First-principles data

FeZnTi2O6 in R3 by DFT-r2SCAN -> volume per atom 10.4 Å³ per atom
ordered Ga₀.₃₇₅Al₀.₆₂₅P₀.₁₂₅As₀.₈₇₅ in Pm, monoclinic, uniaxial strain ε = -0.8% along [001] by DFT-HSE06 -> volume per atom 22.4 Å³ per atom
Ni3Pt2Ga in Cmmm by PET-OMat-S (machine-learned potential) -> volume per atom 13.0 Å³ per atom
Ta₂NbRe₄ in C2/m, monoclinic by r2SCAN-L -> volume per atom 16.1 Å³ per atom
Ga₆C₃N₂ in R3̄m, rhombohedral by DFT-r2SCAN -> volume per atom 12.1 Å³ per atom
Co21NiPt2 in Immm, at 6 GPa by DFT-r2SCAN -> volume per atom 11.0 Å³ per atom
TaNb₂SiC₄ in P3m1, trigonal, ordered P3m1 structure with 10% unlike-atom pairs by SevenNet-l3i5 (machine-learned potential) -> volume per atom 13.4 Å³ per atom
Mg₂ZnP₂ in Ibam, orthorhombic by PET-OMat-S (machine-learned potential) -> volume per atom 18.4 Å³ per atom
K₂MgGeS₄ in I4̄2m, tetragonal by DFT-PBEsol -> volume per atom 23.2 Å³ per atom
CSe2 in P42/mnm, at 4 GPa by DFT (LDA) -> volume per atom 21.3 Å³ per atom
Ga3Al2As5 in I-4m2, +2% biaxial strain in the (001) plane by DFT-PBEsol -> volume per atom 23.2 Å³ per atom
Mg₄Sc₅Ni in P4/mmm, tetragonal, uniaxial strain ε = +2% along [001] by MACE-MPA-0 (machine-learned potential) -> volume per atom 22.3 Å³ per atom
V₅S₆ in P3̄1c, trigonal by DFT-r2SCAN -> volume per atom 14.3 Å³ per atom
HgSnBi₂ in Pm3̄m, cubic by DFT-r2SCAN -> volume per atom 29.8 Å³ per atom
PbCdSe2 in P3m1, at 2 GPa by DFT-r2SCAN -> volume per atom 32.0 Å³ per atom
Zn4TeSSe2 in Cm by PET-OMat-S (machine-learned potential) -> volume per atom 24.2 Å³ per atom
ordered Sn₀.₅Si₃.₅C in Imm2, orthorhombic by DFT-HSE06 -> volume per atom 15.3 Å³ per atom
In6GaN7 in R3, +1.2% uniaxial strain along [1-100] by GFN1-xTB (tight binding) -> volume per atom 16.7 Å³ per atom
Ti₃Si in Fm3̄m, cubic by SevenNet-l3i5 (machine-learned potential) -> volume per atom 15.5 Å³ per atom
pre-perovskite PbTiO3 in I4/m by DFT-r2SCAN -> volume per atom 14.7 Å³ per atom; vs measured: volume 14.65 Å³/atom (293 K, diffraction)
K2WF6 in P-62m by DFT-r2SCAN -> volume per atom 13.4 Å³ per atom
K₄Mg₄As₂BiSb in I4mm, tetragonal by DFT-PBEsol -> volume per atom 29.2 Å³ per atom
Pb2ZnWO6 in I4/m, at 12 GPa by SevenNet-0 (machine-learned potential) -> volume per atom 12.4 Å³ per atom
LaZr2Al in Cmcm by DFT-r2SCAN -> volume per atom 26.4 Å³ per atom
ordered Cd₀.₇₅Hg₀.₂₅S in R3m, rhombohedral, (112̄0) biaxial strain, ε = +2% by DFT-r2SCAN -> volume per atom 26.1 Å³ per atom
LuHBrI in P3m1, trigonal by r2SCAN+D3(BJ) -> volume per atom 23.2 Å³ per atom
Mg₄Pt₃Al in P4/mmm, tetragonal by DFT-PBEsol -> volume per atom 16.0 Å³ per atom
TlGaF6 in R-3 by DFT-PBEsol -> volume per atom 13.5 Å³ per atom
Cu₂HfSSe₂ in C2/m, monoclinic by DFT-HSE06 -> volume per atom 20.4 Å³ per atom
Cs₂CaSnO₄ in P2/m, monoclinic by TM -> volume per atom 17.5 Å³ per atom
Mg4CdZnS6 in P2/m, at 4 GPa by DFT-r2SCAN -> volume per atom 17.1 Å³ per atom
R-niobium pentoxide, (100) biaxial strain, ε = -0.75% by r2SCAN+rVV10 -> volume per atom 13.8 Å³ per atom; vs measured: unstrained Nb2O5 (C2/m): volume 14.64 Å³/atom (diffraction)